crystal & space group & system & experiment & theory & remark & result \\
\hline
CoNiAl2 & Cmmm, #65 & +0.5% biaxial strain in the (001) plane & - & DFT (PBEsol) & - & lattice constant a 5.731 Å; lattice constant b 11.54 Å; lattice constant c 2.797 Å; density 6.164 g/cm³; mean distance to the nearest neighbour 2.461 Å; shortest distance from Al to its first shell of neighbours 2.456 Å \\
CdSiO3 & Cm, #8 & - & - & DFT (PBE) & doubtful: the result may have an error that comes from the set-up or the analysis & mean distance from the Si site to its first shell of neighbours 1.841 Å \\
spinel Ge3N4 & - & +0.75% biaxial strain in the (001) plane & - & DFT (r2SCAN) & - & calculated smallest direct gap 2.561 eV \\
TiHfCN & P4/mmm, #123 & - & - & DFT (PBE) & - & lowest optical phonon at the zone centre (negative if imaginary) 218.0 cm⁻¹ \\
Ba5Cr2BiO10 & I4/mmm & - & - & DFT (r2SCAN) & - & net magnetic moment 0.28 μB/atom \\
K2TaSbO6 & P4/mmm, #123 & +3% uniaxial strain along [110], other dimensions held & - & rSCAN & doubtful & hole mass (harmonic mean over directions) 1.243 m_e \\
λ-MnO2 & - & -2.25% biaxial strain in the (001) plane, other dimensions held & unstrained MnO2 (β): band gap 0.26 eV (thermal gap from intrinsic conduction, intrinsic conductivity vs temperature) & DFT (PBEsol) & doubtful: the gap is so narrow that the bands may be crossed or inverted & calculated band gap 0.12 eV \\
Zr6NiTe2 & P-62m, #189 & -2.4% biaxial strain in the (10-10) plane & - & DFT (LDA) & - & density of states within about 0.2 eV of the Fermi level 0.640 states/eV per atom; energy relative to the unstrained cell 17.85 meV/atom; mean in-plane stress, positive in tension -6.020 GPa \\
rock-salt ScS & Fm-3m & +2% biaxial strain in the (001) plane & unstrained ScS (Fm-3m): volume 17.23 Å³/atom (diffraction) & WC & - & volume 17.8 Å³/atom \\
HfZr2Nb2N5 & R3m, #160 & -0.8% biaxial strain in the (0001) plane & - & DFT (PBE) & - & calculated band gap 0.00 eV \\
ordered W0.5Mo0.5O3 & Amm2, #38 & +2.25% shear strain between [010] and [001] & - & vdW-DF-C09 & doubtful & mean electron effective mass 0.36 m_e \\
ordered ZnS0.8Se0.2 & I-4m2, #119 & - & - & LAK & doubtful: the cell isn't fully relaxed & hole mass (harmonic mean over directions) 0.475 m_e \\
LaLuO3 & P3m1 & - & LaLuO3 (perovskite, Pnma): static permittivity 22 (single crystal) & DFT (PBEsol) & - & static dielectric constant 21.1 \\
ordered Mg0.2Zn0.8S & R3m, #160 & - & - & PET-OMAD-S (machine-learned potential) & - & lowest optical phonon at the zone centre (negative if imaginary) 41.90 cm⁻¹ \\
KNaH2S2 & Pm, #6 & -1.5% biaxial strain in the (001) plane, other dimensions held & - & HSE06@PBE & - & calculated smallest direct gap 3.935 eV \\
Cs5SrCaP3 & I-4m2, #119 & - & - & revPBE+D3(BJ) & doubtful: the gap is so narrow that the bands may be inverted & hole mass (harmonic mean over directions) 0.663 m_e \\
Ge3Hf3N8 & Imm2, #44 & - & - & PET-MAD-S 1.6 (machine-learned potential) & - & bulk modulus 182 GPa \\
SrZrO3 & Pm-3m & on the lattice of SrRuO3 & - & BLYP & - & calculated band gap 3.63 eV \\
KScBr4 & Cmmm, #65 & +4.5% shear strain between [001] and [100] & - & DFT (LDA) & - & calculated band gap 2.25 eV \\
AgInTe2 & P-4m2, #115 & at 1.5 GPa & AgInTe2 (I-42d) at ambient pressure: volume 33.02 Å³/atom (diffraction) & PBE+D3(BJ) & - & volume 32.4 Å³/atom \\
GeSiO4 & P21 & on the lattice of SnSiO4 & - & HSE06@PBE & - & calculated smallest direct gap 5.809 eV \\
rocksalt InN & - & -2.25% biaxial strain in the (001) plane & - & DFT (PBEsol) & - & lowest optical phonon at the zone centre (negative if imaginary) 171.2 cm⁻¹ \\
FeSi-type RuSi & - & at 3 GPa & - & DFT (PBE) & - & lowest optical phonon at the zone centre (negative if imaginary) 160.5 cm⁻¹ \\
Li2NaAs & Fm-3m, #225 & - & - & DFT (LDA) & - & formation energy -0.65 eV/atom \\
NbAl & Cmmm, #65 & - & - & DFT (PBEsol) & - & density of states within about 0.2 eV of the Fermi level 0.464 states/eV per atom \\
MnGaS2I & P2/m, #10 & on the lattice of MnGaSe2I & - & DFT (PBE) & - & net magnetic moment 0.00 μB/atom \\
TaGe & Fm-3m, #225 & - & - & DFT (PBEsol) & - & bulk modulus 166 GPa \\
alpha-LiAlO2 & - & +0.5% uniaxial strain along [0001] & - & DFT (PBEsol) & without LO-TO splitting & highest zone-center phonon frequency 714 cm-1 \\
Nb2VN3 & Immm, #71 & at 3 GPa & - & DFT (r2SCAN) & - & calculated band gap 0.00 eV \\
Ga2NAs & C2/m & - & - & DFT (PBEsol) & - & density of states within about 0.2 eV of the Fermi level 0.123 states/eV per atom \\
ZnPbPSb & Pmm2, #25 & - & - & r²SCAN+D3(BJ) & - & calculated band gap 0.00 eV \\
ordered PtSi0.25Ge0.75 & R3, #146 & - & - & DFT (r2SCAN) & doubtful: it includes the strain energy of another functional's geometry & formation energy -0.35 eV/atom \\